## DyF6K3 in P-31m, trigonal
r²SCAN results
remark: 4f moments left out
net magnetic moment μ: 0.00 μB per atom

## Cr2Nb13O15 in C2/m, monoclinic
r²SCAN results
remark: the magnetic order is undecided
net magnetic moment μ: 0.00 μB per atom

## ScInS2 in P21/m
r2SCAN+rVV10 results
net magnetic moment μ: 0.00 μB per atom

## Cs8Ga7H4MnO20 in P1, triclinic
r2SCAN+rVV10 results
net magnetic moment μ: 0.00 μB per atom

## ZrMnFe in Amm2
r²SCAN results
net magnetic moment μ: 0.97 μB per atom

## AlFe2Mn in I4/mmm, tetragonal
r²SCAN results
net magnetic moment μ: 0.00 μB per atom
measured: AlFe2Mn (Fm-3m): saturation moment per atom 0.3425 μB (2 K, spontaneous magnetization)

## O7Ru2Tb2 in Fd-3m, cubic
r²SCAN results
remark: 4f moments left out; the magnetic order is undecided
net magnetic moment μ: 0.00 μB per atom

## HoCCl6 in C2/m
r2SCAN+rVV10 results
remark: 4f moments left out
net magnetic moment μ: 0.00 μB per atom

## Ba2InO11V3 in P21/c, monoclinic
HSE06 results
net magnetic moment μ: 0.00 μB per atom

## AgRuV2 in I-4m2, tetragonal
r²SCAN results
net magnetic moment μ: 0.00 μB per atom

## Hf4Zr3N in C2
r²SCAN results
net magnetic moment μ: 0.00 μB per atom

## MnO2 in Fd-3m
HSE06 results
net magnetic moment μ: 0.00 μB per atom

## Mg6S24Sc5Ti7 in P-3m1, trigonal
r²SCAN results
net magnetic moment μ: 0.00 μB per atom

## SrTa3O4 in Pbcm
r²SCAN results
net magnetic moment μ: 0.00 μB per atom

## CrFeNi2 in P-1, triclinic
r²SCAN results
net magnetic moment μ: 1.09 μB per atom

## K4NaBi11Fe12O38 in F-43m
HSE06+D3 results
net magnetic moment μ: 0.00 μB per atom